DFT results

Zr₄CaBa₃O₁₂ [P-42m] / rigid-ion Morse (force field) / cell volume per atom 14.6 Å^3/atom
InAl₃Ga₄Sb₈ [R3m] / PBE (remark: doubtful: it includes the strain energy of another functional's geometry) / ΔE_mix vs. R3m GaAlSb₂ and R3m GaInSb₂ 3.244 meV atom⁻¹
Cd₄STeSe₂ [Pm] / PET-OMat-S+D3(BJ) (machine-learned potential) / transverse elastic wave velocity in the polycrystal 1.601 km s⁻¹ / ΘD (elastic) 174.5 K
alpha-Hg2MoO4 [C2/c] / rev-vdW-DF2 / computed direct gap Eg,dir 1.705 eV
ordered GaP₀.₅As₀.₅ [R3m], Sn atom occupying an As lattice site (SnAs) (site 2 of 2), 1 out of 8 / PBEsol (remark: doubtful: the moment doesn't fit the electron count, so bands are partly filled on this k-mesh) / total magnetic moment per cell 0.558 Bohr magnetons / largest atomic spin magnetic moment 0.120 Bohr magnetons
MoTaN₂ [P-6m2], neutral antisite Mo on the Ta sublattice (MoTa), supercell of 36 atoms / PBE / density of states within about 0.4 eV of the Fermi energy 0.440 states/eV per atom
Cu [Fm-3m] / EAM (force field) / polycrystalline P-wave velocity 4.735 km s⁻¹ / transverse elastic wave velocity in the polycrystal 2.273 km s⁻¹ / ΘD (elastic) 334.1 K [expt.: longitudinal speed of sound = 4.76 km/s (polycrystal, 295 K), transverse speed of sound = 2300 m/s (fcc), Debye temperature = 310 K (fcc, approximate, temperature dependent)]
Na₃SbS₄ [I-43m], (001) surface plane, 14.2 Å thick film / LDA (remark: doubtful: it includes the strain energy of another functional's geometry) / E_surf 0.42 J/m²
SnGe₂Te₃ [Cm] / PBE / minimum interatomic distance 2.848 Å
β-Si3N4 [P63/m], C substituting for N (site 1 of 2), 1 in 24 / PBE (remark: doubtful: it includes the strain energy of another functional's geometry) / substitution energy E_sub 3.33 eV
TiZrHf₂O₈ [Cmm2], neutral Li interstitial (Liᵢ), 24-atom host supercell, chemical potentials taken from the elemental phases / PBE / ΔEf -0.72 eV
V₂CdMnO₇ [C2] / optB86b-vdW (remark: not the ground state; doubtful: it includes the strain energy of another functional's geometry) / ΔE_mix vs. C2/m Mn₂V₂O₇ and C2/m Cd₂V₂O₇ 6.103 meV atom⁻¹